{"formula": "Ti2ZnN MAX phase", "case": "compare: structure", "xc": "RPBE", "RPBE equilibrium volume [Å³/atom]": 13.57, "RPBE formation energy [eV atom⁻¹]": -0.935}
{"formula": "bis(dimethylamino)silane at 250 °C", "xc": "PySCF (B3LYP, small basis)", "energy at the saddle point on the oxide surface [eV]": 0.39, "ΔE of reaction on oxide [eV]": -0.64, "log10 of the oxide selectivity": 6.46, "base-10 logarithm of the coverage fraction on the slower surface": -5.98}
{"formula": "chalcopyrite CuBS2", "xc": "DFT-HSE06", "K_HSE06 [GPa]": 117, "HSE06 shear modulus G [GPa]": 66, "elastic modulus E at the HSE06 level [GPa]": 166}
{"formula": "BaZn", "sg": "Pm-3m", "xc": "DFT-PBE", "atomic volume [Å³/atom]": 34}
{"formula": "CsRu2S2", "sg": "I4/mmm, No. 139", "case": "(001) slab", "xc": "DFT-PBE", "work function Φ [eV]": 1.7}
{"formula": "alpha-NaVO3", "sg": "C2/c", "xc": "DFT-HSE06", "calculated minimum direct band gap [eV]": 4.90, "measured": "band gap 3.1 eV (powder, 295 K, diffuse reflectance)"}
{"formula": "Na3YBr6", "sg": "C2/m, No. 12", "xc": "r2SCAN+rVV10", "atomic volume [Å³/atom]": 30}
{"formula": "AcPdBi", "sg": "P6_3/mmc, No. 194", "xc": "DFT-r2SCAN", "D_calc [g/cm^3]": 10.43, "energy above the convex hull of competing phases [meV per atom]": 6, "cohesive energy (E_coh) [eV atom⁻¹]": 4.33, "D(E_F) [per eV per atom]": 0.08}
{"formula": "CaYCuI6", "sg": "P312", "case": "(2-1-12) surface", "xc": "r2SCAN+rVV10", "remark": "perhaps lowered by a distortion", "surface energy per unit area [J/m^2]": 0.2}
{"formula": "NaGe2N3", "sg": "Cmc2_1, No. 36", "xc": "DFT-r2SCAN", "highest hole effective mass in any crystal direction [m0]": 6.06, "valence-band DOS effective mass [m0]": 8.09, "separation ΔE between the top valence band and the next lower band at the hole band edge [eV]": 0.05, "minimum splitting between the top two valence bands near the VBM [eV]": 0.00}
{"formula": "perovskite NaWO3", "xc": "DFT-r2SCAN", "net spin moment [μB/atom]": 0.0}
{"formula": "TbZrP2", "sg": "R-3m", "xc": "DFT-r2SCAN", "remark": "4f levels left out", "calculated band gap [eV]": 0.0}
{"formula": "crystal of Cu2O grown at anion share 1 and a temperature of 835 °C, with nitrogen doping of 10^19.85 per cm³", "xc": "VASP (PBEsol)", "acceptor ionization energy [eV]": 0.145}
{"formula": "SrYGa2", "sg": "Pmmn, No. 59", "case": "(001) slab", "xc": "DFT-PBE", "surface energy per unit area [J/m^2]": 0.3}
{"formula": "EuO", "sg": "Fm-3m", "xc": "DFT-r2SCAN", "D_calc [g/cm^3]": 8.67, "energy above the convex hull of competing phases [meV per atom]": -105, "cohesive energy (E_coh) [eV atom⁻¹]": 5.54, "D(E_F) [per eV per atom]": 0.47, "measured": "density 8.25 g/cm³ (halite, calculated from molar volume)"}
{"formula": "RhPtGe", "sg": "Pnma", "case": "(111) surface", "xc": "DFT-r2SCAN", "work function Φ [eV]": 5.0}
{"formula": "Sr–P pair in GaN", "xc": "VASP (PBE+U)", "trap energy measured from the top of the valence band [eV]": 1.313, "energy of the luminescence band [eV]": 1.55, "radiative capture coefficient C_n [10⁻¹³ cm³/s]": 0.0777}
{"formula": "GdPt", "sg": "Pnma", "case": "compare: elements", "xc": "RPBE", "RPBE equilibrium volume [Å³/atom]": 23.62, "RPBE formation energy [eV atom⁻¹]": -1.214, "largest magnetic moment on any atom in GGA-RPBE [μ_B]": 6.97, "measured": "volume 22.25 Å³/atom (diffraction), formation enthalpy -218.6 kJ/mol (powder, direct synthesis calorimetry)"}
{"formula": "V9Pt", "sg": "P4/mmm", "case": "(001) surface, another cut", "xc": "DFT-PBE", "surface energy per unit area [J/m^2]": 2.2}
{"formula": "Hf2N2S", "sg": "P-3m1, No. 164", "xc": "DFT-HSE06", "calculated minimum direct band gap [eV]": 3.01}
{"formula": "Ba5Ni3Ga2O14", "sg": "P-3m1", "xc": "r2SCAN+U", "D_calc [g/cm^3]": 6.18, "energy above the convex hull of competing phases [meV per atom]": 66}
{"formula": "crystal of MoS2 grown at anion share 0.1 and a temperature of 675 °C, with niobium doping of 10^19.4 per cm³", "xc": "VASP (PBEsol with hybrid band edges)", "log10 of the hole concentration in cm⁻³": 18.20, "chemical potential excess over saturation [eV]": -0.0369}
{"formula": "Mg6Zr2H", "sg": "P3m1", "xc": "DFT-r2SCAN", "remark": "the magnetic order is undecided", "maximum local magnetic moment [μ_B]": 0.20, "saturation magnetization [T]": 0.00, "abs((N_↑ − N_↓)/(N_↑ + N_↓)) at E_F [%]": 0.0, "ferromagnetic stabilization energy relative to the lowest competing magnetic order [meV per magnetic atom]": -1.4}
{"formula": "HfO2: polar orthorhombic HfO2 with 1 La and 1 Zr added, and 2 Hf and 1 O removed, in charge state −2, structure 465862", "xc": "Our DFT code (PBEsol)", "energy relative to the starting structure [eV]": -0.26}